DFT results

C14 HfAl2 in No. 194, neutral Hf-on-Al antisite defect (Hf_Al) (site 1 of 2), 36-atom simulation cell, Al-rich chemical potentials; DFT (PBE); E_f: 3.1 eV
Rh2CoNi2Al5 in No. 12; PET-OMat-S (machine-learned potential) (remark: without LO-TO splitting); top zone-centre optical mode: 358 cm⁻¹
HfZrSe2Te2 in No. 164, neutral Se monovacancy (V_Se), supercell size: 24 atoms; rev-vdW-DF2; electronic density of states near the Fermi level (within about 0.4 eV): 0.494 states/eV per atom
2H-molybdenum ditelluride in No. 194, free-standing 2D crystal, 1L nanosheet; r2SCAN+rVV10; valence band maximum below the vacuum level: 5.0 eV; vs experiment: MoTe2 (P63/mmc): ionisation energy 4.9 eV ((0001) face, photoemission)
Fe2CoPd (110) surface in No. 123, 5.7 Å thin film; DFT (PBE) (remark: doubtful: it includes the strain energy of another functional's geometry); specific surface energy: 2.2 J/m^2
Ga2Al2Sb3As in No. 42; DFT (PBE) (remark: doubtful: the gap is so narrow that the bands may be inverted); hole effective mass (harmonic mean over directions): 0.079 m_0
BaHgO2 (11-20) surface in No. 166, 8.4 Å thin film; HSE06@PBE; computed E_gap: 3.7 eV
α-AgCuPO4, neutral Cu monovacancy (V_Cu), supercell size: 28 atoms; r2SCAN meta-GGA; mean outward displacement of first-shell atoms from the defect site: 0.269 angstrom; maximum host-atom displacement: 0.619 angstrom
c-boron arsenide (110) surface, 13.5 Å thin film; LAK; valence band maximum below the vacuum level: 5.4 eV
SiGe5N8 in No. 166; DFT (PBE); hole effective mass (harmonic mean over directions): 0.773 m_0; polycrystalline shear modulus in the Voigt-Reuss-Hill approximation: 170.2 GPa; Hill-averaged Young's modulus: 407.5 GPa; largest normal-mode wavenumber at the simulation cell's Brillouin-zone center: 819.6 cm⁻¹; formation energy referenced to the Fd-3m phases of Ge3N4 and Si3N4: 2.067 meV/atom
α-sodium aluminate (11-20) surface in No. 166, 7.2 Å thin film; DFT (PBEsol); valence band maximum below the vacuum level: 4.9 eV
KNa4Cl5 in No. 12; r2SCAN meta-GGA; computed widest gap in the density of states around EF: 5.867 eV; computed gap between the highest occupied and lowest unoccupied levels: 5.867 eV
PtHg4 in No. 229; r2SCAN meta-GGA; unit cell dimension a: 6.306 angstrom; vs experiment: a = 6.186 Å (diffraction)
boron nitride (BN) in No. 187, free-standing 2D crystal, 1L nanosheet; rev-vdW-DF2 (remark: without LO-TO splitting); top zone-centre optical mode: 1343 cm⁻¹
ruthenium diboride (RuB2) in No. 59, (100) facet, 8.5 Å thin film; r2SCAN+D3(BJ)-ATM; workfunction: 5.0 eV
dibarium nitride (Ba2N) in No. 166, (10-11) facet, 13.4 Å thin film; r2SCAN+D3(BJ); electronic density of states near the Fermi level (within about 0.2 eV): 0.466 states/eV per atom
CuSi2N3 (110) surface in No. 36, 9.5 Å thin film; r2SCAN meta-GGA; specific surface energy: 1.7 J/m^2
ScAl2InO6 in No. 8; DFT (PBEsol); mean atomic volume: 11 Å³/atom
triiron silicide (Fe3Si) in No. 225, (110) facet, 5.9 Å thin film; PET-OMat-S (machine-learned potential); specific surface energy: 2.2 J/m^2
Cu2TlTe2 in No. 139, Cd incorporated on the Cu sublattice (Cd_Cu), on 1 of 10 sublattice sites; DFT-LDA; electronic density of states near the Fermi level (within about 0.4 eV): 0.364 states/eV per atom
lead(II) fluoride (PbF2) in No. 19; DFT (PBEsol); unit cell dimension a: 5.115 angstrom; unit-cell parameter b: 5.171 angstrom; c-axis length: 8.036 angstrom; theoretical density: 7.663 g/cm^3; mean NN distance: 2.311 angstrom; separation of the closest pair of atoms: 2.310 angstrom; vs experiment: PbF2 (phase not stated): density 8.2 g/cm³
4H-germanium (0001) surface, 20.0-Å-thick slab passivated with hydrogen; LAK; EA: 3.9 eV
Sr2ZrRuO6 in No. 87, N incorporated on the O sublattice (N_O) (6-fold site), N doping level: 16.7%; r2SCAN meta-GGA (remark: doubtful); c-axis length: 8.239 angstrom
C1b MnPtSb (110) surface, 4.4 Å thin film; BLYP; workfunction: 4.1 eV